First-principles data

PBE+U predicts that NbVO4 [I4_1md] has a total magnetic moment per atom of 0.33 μB per atom.
HSE06@PBE predicts that Ge3Si3N8 [P-6] (biaxially strained by +2% in the (0001) plane) has a calculated bandgap of 4.26 eV.
Measurements on TiN (Fm-3m) find a density of 5.4 g/cm³ (face-centred cubic, 298 K) and a = 4.246 Å (298 K, powder XRD). DFT-PBEsol gives rock-salt TiN [Fm-3m] a crystal density of 5.528 g/cm³, a ⟨dNN⟩ of 2.102 angstrom, a unit-cell parameter a of 4.205 angstrom and a mean distance d_avg of the 6 nearest atoms from the Ti site of 2.102 angstrom.
Experimentally, KAlO2 (Pbca) has a volume of 14.35 Å³/atom (diffraction). PET-MAD-S 1.6 (machine-learned potential) predicts that cubic potassium aluminate has a cell volume per atom of 15.9 Å3/atom.
DFT-PBE predicts that Zr2FeB2 [P4/mbm] (+2.4% shear strain between [001] and [100]) has a total magnetic moment per atom of 0.06 μB per atom.
MACE-MPA-0 (machine-learned potential) predicts that SnSi5C6 [P3m1] (uniaxial ε_[1-100] = -3%, ε⊥ = 0) has an energy relative to the unstrained structure of 12.92 meV atom⁻¹ and a stress along the uniaxial loading direction (positive for tension) of -12.21 GPa.
optB88-vdW predicts that AlSc2InN4 [P3m1] has a ΔEf of -1.36 eV per atom.
DFT-PBEsol predicts that Al4GaSb5 [Imm2] has a ΔEf of -0.11 eV per atom.
DFT-PBE predicts that GaIn3Sb4 [R3m] has a cell volume per atom of 35.2 Å3/atom.
SevenNet-0+D3(BJ) (machine-learned potential) predicts that AlGaLu2O6 [Cm] has a bulk modulus K of 154 GPa.
DFT (LDA) predicts that a sheet of WSeTe has a calculated Eg (direct) of 1.534 eV.
In experiments on Ru (P63/mmc), the C44 is 181 GPa (hexagonal, single crystal, 298 K), the Poisson's ratio is 0.25 (hcp, 298 K, annealed), the longitudinal speed of sound is 6530 m/s (hcp, 293 K), the transverse speed of sound is 3740 m/s (hcp) and the Debye temperature is 600 K (hexagonal). EAM (force field) predicts that ruthenium has an elastic modulus C44 of 199.8 GPa, a ν (Hill average) of 0.316, a longitudinal sound speed in the polycrystalline material of 7.604 km s⁻¹, a polycrystalline transverse sound velocity of 3.946 km s⁻¹ and an elastic Debye temperature θD of 551.2 K.
In the lab, MoZnBa2O6 (Fm-3m) at ambient pressure shows a highest zone-centre phonon of 785 cm⁻¹ (powder, Raman). DFT-r2SCAN gives MoZnBa2O6 [Fm-3m] (at a pressure of 16 GPa) (remark: without LO-TO splitting) a maximum zone-center phonon frequency (no LO-TO splitting) of 862 cm-1.
PBE+D3(BJ) predicts that GaIn3Se2S2 [P3m1] (biaxially strained by -1.5% in the (0001) plane) has a unit-cell parameter a of 3.820 angstrom, a cell length c of 16.34 angstrom, a crystal density of 5.117 g/cm³, a ⟨dNN⟩ of 2.540 angstrom, a shortest S–neighbor distance in the first coordination shell of 2.418 angstrom and a maximum first-shell S–neighbour separation r_max of 2.521 angstrom.
PET-MAD-S 1.6 (machine-learned potential) gives HfBaCCl [R3m] a ΔEf of -1.02 eV per atom.
Tersoff (force field) gives Ge5Si3 [P3m1] (biaxially strained by +1% in the (0001) plane) a cell volume per atom of 21.9 Å3/atom.